Within optPBE-vdW, MoNi2Si3 (Pmc21) is found to have a density of states N(E) averaged over approximately EF ± 0.4 eV of 0.291 states/eV per atom.

Within WC, a (110)-oriented ZnRhSc2 surface (Fm-3m) (9.2 Å thick film) is found to have a density of states N(E) averaged over approximately EF ± 0.2 eV of 0.890 states/eV per atom.

Within PET-MAD-S 1.6 (machine-learned potential), PbPd2 (Pnma) is found to have an elastic-constant Debye temperature TD of 154.1 K.

The (100) surface of TiCo2Al2 (I4mm) (11.2 Å film) was studied in DFT-HSE06, where its calculated band gap equals 0.00 eV.

YSbO3 (R3m) was studied in MACE-MPA-0+D3(BJ) (machine-learned potential), where its elastic-constant Debye temperature TD equals 308.5 K.

Within DFT-HSE06, sodium at the strontium position (Na_Sr) (next to 4 P and 3 Pt) in Pt3Sr4P (Pmm2) (1 out of 16) is found to have a density of states N(E) averaged over approximately EF ± 0.4 eV of 0.212 states/eV per atom.

Mn substituting for Ir in Y2Ir3Zn (R-3m) (1 in 12) was studied in DFT-HSE06 (remark: doubtful: it includes the strain energy of another functional's geometry), where its substitution energy E_sub equals 0.79 eV.

The neutral oxygen vacancy (V_O) (3-fold site) in ordered Rb0.5K0.5IO3 (Pm) (vs. pure elements, 30 atoms/cell) was studied in SCAN+rVV10 (remark: doubtful: it includes the strain energy of another functional's geometry), where its energy of formation equals 1.86 eV.

Within DFT-HSE06, the neutral molybdenum vacancy (V_Mo) (site 1 of 3) in CrMo7 (R-3m) (32 atoms/cell) is found to have a density of states N(E) averaged over approximately EF ± 0.4 eV of 0.470 states/eV per atom.

A neutral boron interstitial (B_i) in Zn2Cu9Ge (P4/mmm) (vs. pure elements, 48 atoms/cell) was studied in DFT (LDA) (remark: doubtful: it includes the strain energy of another functional's geometry), where its energy of formation equals 1.77 eV.

Within HSE12, a (100)-oriented Hg2MgS3 surface (Cmc2_1) (18.4 Å thick film) is found to have a VBM depth below vacuum of 6.75 eV.

A freestanding sheet of ScPoBr (Pmmn) (2 layers thick) was studied in DFT (LDA), where its EA equals 4.82 eV.

W substituting for Mo in V3Mo (Fm-3m) (1 in 8) was studied in HSE12, where its density of states N(E) averaged over approximately EF ± 0.4 eV equals 1.008 states/eV per atom.

Within r2SCAN+SOC, a (100)-oriented CuPtSrAs2 surface (P4/nmm) (4.3 Å thick film) (remark: doubtful) is found to have a density of states N(E) averaged over approximately EF ± 0.2 eV of 0.346 states/eV per atom.

Cu substituting for Mg in MgSc2MnO6 (R-3) (1 in 4) was studied in DFT-PBEsol (remark: doubtful), where its calculated widest band gap in the vicinity of the Fermi level equals 0.952 eV and its calculated energy separation between the highest filled and lowest empty states equals 0.000 eV.

A neutral lithium interstitial (Li_i) in ordered Y3Sc0.5Ga0.5N4 (P2/m) (vs. pure elements, 32 atoms/cell) was studied in DFT-PBEsol (remark: doubtful: a reported test of magnetic order or of stability may not show what is said of it), where its energy of formation equals 0.47 eV.

Within DFT-HSE06, a (100)-oriented AlNi5Pt6 surface (C2/m) (19.4 Å thick film) is found to have a net magnetic moment μ of 0.63 μB per atom.

Cl substituting for S (next to 1 Nb and 2 Ta) in TaNb2WS8 (Pmm2) (1 in 16) was studied in HSE06+D3(BJ) (remark: doubtful: it includes the strain energy of another functional's geometry), where its substitution energy E_sub equals -0.73 eV.

Within DFT-PBEsol, rock-salt SrPo is found to have an atomic volume of 38.6 Å^3/atom. In experiments on SrPo (Fm-3m), the volume is 39.23 Å³/atom (diffraction).

Selenium at the antimony position (Se_Sb) in ordered InP0.5As0.25Sb0.25 (P-4m2) (1 out of 4) was studied in DFT-r2SCAN, where its a equals 4.319 angstrom, its c-axis lattice parameter equals 12.26 angstrom, its average distance from the impurity site to the 4 nearest atoms equals 2.753 angstrom and its change in cell volume per atom equals -0.160 %.

Within r2SCAN+D3(BJ), a neutral tellurium-on-hafnium antisite (Te_Hf) in NbHf2Te2 (I4/mmm) (vs. pure elements, 25 atoms/cell) is found to have an energy of formation of 1.11 eV.

A freestanding sheet of InSbSe (Pm) (4 layers thick) was studied in HSE06+D3, where its calculated band gap equals 0.62 eV.

The (10-11) surface of YAlSi2 (P-3m1) (13.5 Å film) was studied in DFT-PBEsol (remark: doubtful), where its density of states N(E) averaged over approximately EF ± 0.2 eV equals 0.426 states/eV per atom.

Ga2IrRuSr (I-4m2) was studied in DFT-r2SCAN, where its atomic volume equals 19.2 Å^3/atom.